Computed values

Compound	Space group	Case	Theory	Remark	Result	experiment
molybdenum diarsenide (010)	Cmc21	11.7-Å-thick slab	r2SCAN meta-GGA	-	surface energy 1.04 J m-2	-
zinc peroxide	Pa-3	-	HSE06 hybrid DFT	-	computed largest E_g near the Fermi energy 4.477 eV; computed energy gap between occupied and unoccupied states 4.477 eV	ZnO2 (Pa-3): band gap 4.6 eV (nanostructure, optical absorption)
InAl2BN4	P-42m	point defect Ti_In, substituted fraction x = 1/8	DFT-LDA	doubtful: it includes the strain energy of another functional's geometry	energy of substitution -2.67 eV	-
Hg4S3Se	P3m1	neutral point defect Hg_i, periodic cell with 48 atoms	SG4	-	computed energy gap between occupied and unoccupied states 0.000 eV	-